Simulation summary

TlNiSb2 in P-4m2 by SevenNet-l3i5 (machine-learned potential) => mean atomic volume 29.1 Å³ per atom
In2GaAlO6 in R3, rhombohedral by r2SCAN => mean atomic volume 10.8 Å³ per atom
WMoS4 in P-6m2, +1.5% biaxial strain in the (0001) plane by LDA => mean atomic volume 17.4 Å³ per atom
Sr3Fe2O5Br2 in I4/mmm, +1.5% biaxial strain in the (001) plane by r²SCAN+rVV10 (remark: not the ground state) => mean atomic volume 16.7 Å³ per atom [experimental value: unstrained Sr3Fe2O5Br2 (I4/mmm): volume = 16.56 Å³/atom (diffraction)]
CaSrZrSnO6 in P4/mmm, tetragonal by MACE-MPA-0 (machine-learned potential) => mean atomic volume 14.2 Å³ per atom
Nb2TiVO8 in Cm, -1.6% biaxial strain in the (001) plane by PBEsol => mean atomic volume 12.3 Å³ per atom
ordered Zr0.25Ti0.75N in Cmmm, orthorhombic, -1.6% biaxial strain in the (001) plane by PET-MAD-S 1.6 (machine-learned potential) => mean atomic volume 10.0 Å³ per atom
Mo2CoAl in F-43m by PBE => mean atomic volume 14.1 Å³ per atom
La3NbO7 in Cmcm, orthorhombic, -3.6% biaxial strain in the (001) plane by r2SCAN => mean atomic volume 14.3 Å³ per atom [experimental value: unstrained La3NbO7 (Cmcm): volume = 15.01 Å³/atom (diffraction)]
GeTi in Pm-3m by PBE => mean atomic volume 16.4 Å³ per atom
ZrTaC2 in R-3m, +2% uniaxial strain along [0001] by PBEsol => mean atomic volume 11.9 Å³ per atom
Pb2ZrSnO6 in Amm2, orthorhombic, -2% biaxial strain in the (001) plane by MACE-MPA-0 (machine-learned potential) => mean atomic volume 14.6 Å³ per atom
BaMg2Sb2 in P-3m1, trigonal by PBE+D3(BJ) => mean atomic volume 32.2 Å³ per atom [experimental value: volume = 31.92 Å³/atom (diffraction)]
BaCuRuAs2 in I-4m2, tetragonal, +0.5% biaxial strain in the (001) plane by PET-OMAD-S (machine-learned potential) => mean atomic volume 20.7 Å³ per atom
ordered Mg0.75Zn0.25O in R-3m, rhombohedral by PBEsol => mean atomic volume 9.4 Å³ per atom
beta1-Cu3Al by PBE => mean atomic volume 12.5 Å³ per atom